Simulation summary

Compound; Symmetry; experiment; Theory; Calculated band gap [eV]
tetragonal Mg₂HgZn₂Se₅; I4̄m2, no. 119; -; r2SCAN+rVV10; 1.41
monoclinic Cu₂CdGeTe₂Se₂; C2, no. 5; -; HSE06; 0.74
Mo2GaC MAX phase; P63/mmc; band gap = 0 eV (MAX phase, a metal, no gap); LDA; 0.00
AlTa3O9; P-6c2; -; HSE06; 5.78
NiAs-type TiSb; P63/mmc; -; r2SCAN; 0.00
orthorhombic NbNiH₃; Cmcm, no. 63; -; r2SCAN; 0.00
orthorhombic MgMoO₃; Pnma, no. 62; -; r2SCAN+U; 1.28
orthorhombic Ag₄Bi₂O₅; Pnna, no. 52; -; DD-r2SCANH with spin-orbit coupling; 3.03
cubic Y₃ScO₆; Ia3̄, no. 206; -; G0W0 with spin-orbit coupling; 5.90
trigonal Fe₆Ga₂B; P3̄m1, no. 164; -; r2SCAN; 0.00
hexagonal K₂HfO₃; P6₃/mcm, no. 193; -; r2SCAN; 4.85
monoclinic InSb₃Se₆; P2₁/m, no. 11; -; HSE06; 0.65
orthorhombic Cd₄Se₃S; Pmn2₁, no. 31; -; HSE06; 1.68
rhombohedral KSrBr₃; R3̄, no. 148; -; HSE06; 5.81
orthorhombic CuScSe₂; Pnma, no. 62; -; r2SCAN+rVV10; 1.07
perovskite KMgF₃; -; -; HSE06; 9.61
monoclinic Sc₂(SeO₃)(SeO₄)(TeO₃); P2₁/c, no. 14; -; HSE06; 5.38
tetragonal SrPd₂Ge₂; I4/mmm, no. 139; band gap = 0 eV (a metal, no gap); r2SCAN+rVV10; 0.00
Ag3PS4; I-42m; Ag3PS4 (Pmn21): band gap = 2.43 eV (powder, diffuse reflectance); r2SCAN; 1.40
Ti4PdCu; P4/mmm; -; OFR2; 0.00
Cu2MgSnS4; I-42m; band gap = 1.6 eV; HSE06; 1.48
orthorhombic Ga₂AlN₃; Imm2, no. 44; Ga2AlN3 (alloy, P63mc): band gap = 4.09 eV (film, photoluminescence peak); HSE06; 3.77
orthorhombic Ba₂PtH₆; Cmce, no. 64; -; an optimally tuned hybrid with spin-orbit coupling; 3.00
chalcopyrite MgSiAs₂; I4̄2d, no. 122; band gap = 1.83 eV; r2SCAN; 1.53
LuSc(BO3)2; R-3; -; GW (G0W0 from r2SCAN); 8.03
ilmenite-type ZnTiO3; R-3; band gap = 3.1 eV; DD-r2SCANH with spin-orbit coupling; 5.24
hexagonal Sr₄OCl₆; P6₃mc, no. 186; -; HSE06; 6.10
CaW2O6; Pnma; -; HSE06; 0.00
cubic CaGd₂O₄; Fd3̄m, no. 227; -; r2SCAN; 4.26
PbFCl-type BaClF; -; -; HSE06; 6.83
tetragonal Ag₂HgSiTe₄; I4̄, no. 82; -; HSE06; 1.12
monoclinic Li₄Al₃Cr₃Sb₂O₁₆; Cm, no. 8; -; r2SCAN+U; 3.02